Calculated properties

## NbRuCo in P63/mmc
r²SCAN+rVV10 results
computed band gap: 0.00 eV

## rhombohedral LaYAl2O6 in No. 155
r²SCAN0 results
computed band gap: 7.44 eV

## MnPdTe in R3m
HSE06 results
computed band gap: 0.00 eV

## rhombohedral BaGe7P12 in No. 148
SCAN results
computed band gap: 1.25 eV
experiment: band gap 1.6 eV (powder, diffuse reflectance)

## monoclinic MgGaAlS3Se in No. 8
r²SCAN0 results
computed band gap: 4.25 eV

## orthorhombic ZrPd6Ga in No. 38, +1.5% biaxial strain in the (001) plane, other dimensions held
HSE06 results
computed band gap: 0.00 eV

## Hf3ZrO8 in Amm2, +3% biaxial strain in the (001) plane, other dimensions held
HISS results
computed band gap: 6.49 eV

## GeSb2Te4, sheet, +1% uniaxial strain along a shortest lattice vector
HSE06@PBE results
computed band gap: 0.66 eV

## trigonal Co8NiAg in No. 156, +3% biaxial strain in the (11-20) plane
OFR2 results
computed band gap: 0.00 eV

## trigonal ordered In0.5Al0.5P0.5Sb0.5 in No. 156
GW (G0W0@HSE06) results
computed band gap: 0.95 eV

## AlB2-type WB2
r2SCAN results
computed band gap: 0.00 eV
experiment: WB2 (P63/mmc): band gap 0 eV (metallic, no gap)

## trigonal Zn2Pb3SnS6 in No. 156
HSE06 results
computed band gap: 0.00 eV